DFT results

β-InSe [P6_3/mmc] by PET-OMAD-S+D3(BJ) (machine-learned potential) -> volume per atom 27.5 Å^3/atom
Nb3As2P(0 1 0) surface [Imm2], film 15.2 angstroms in thickness by HSE06 hybrid DFT -> computed band-gap energy 0.00 eV
Ta4WTiC6 [P3m1] by HSE06 hybrid DFT -> average DOS within approximately ±0.4 eV of the Fermi level 0.248 states/eV per atom
CsCaHCl2 [P4/mmm] by MS0 -> volume per atom 27.9 Å^3/atom
SbPS [P1] by HSE06+D3 -> lattice parameter a 4.538 Å, lattice constant b 6.012 Å, unit cell dimension c 6.722 Å, ρ_calc 3.830 g/cm3, mean nearest-neighbor separation 2.240 Å, mean interatomic distance between antimony and its 2 nearest neighbouring atoms 2.514 Å
Rh2AgGa2(1 0 0) surface [P4/mbm], film 3.5 angstroms in thickness by HSEsol -> computed band-gap energy 0.00 eV
SrIr2As2 [I4/mmm] by DFT (PBEsol) -> volume per atom 19.6 Å^3/atom
MgTiNi [P4/nmm] by DFT-LDA -> average DOS within approximately ±0.2 eV of the Fermi level 0.843 states/eV per atom
Cu2HgI4 [P-42m] by vdW-DF3-opt1 -> computed maximum gap around the Fermi energy 0.798 eV, computed E_gap (HOMO-LUMO) 0.304 eV; vs expt.: Cu2HgI4 (I-42m): band gap 1.96 eV (film, optical measurement)
Lu4Te3SO3 [C2] by r2SCAN meta-GGA -> refractive index n (λ = 193 nm) 2.180, k (193 nm) 1.734
Cs2RuCl6(1 1 0) surface [Fm-3m], film 7.2 angstroms in thickness by r2SCAN meta-GGA -> magnetic moment per atom 0.22 μB/atom
Mg3RhIn3 [P6_3/mmc], Ga substitutional on In, 1-in-12 replacement by optPBE-vdW -> average DOS within approximately ±0.4 eV of the Fermi level 0.399 states/eV per atom
Lu5Sn3 [P6_3/mcm] by HSE06 hybrid DFT -> average DOS within approximately ±0.4 eV of the Fermi level 0.397 states/eV per atom
Sr4GeS5 [I4] by GW (G0W0 from r²SCAN) (remark: doubtful: the cell's symmetry or starting geometry may have kept it from a lower structure) -> computed maximum gap around the Fermi energy 3.605 eV, computed E_gap (HOMO-LUMO) 3.605 eV
Mn3FeC4 [Pmm2] by r2SCAN meta-GGA -> E_form 0.28 eV per atom
TaW3S7Te [P3m1], I substituting for S (site 4 of 7), 1 in 28 by MS0 -> average DOS within approximately ±0.4 eV of the Fermi level 0.279 states/eV per atom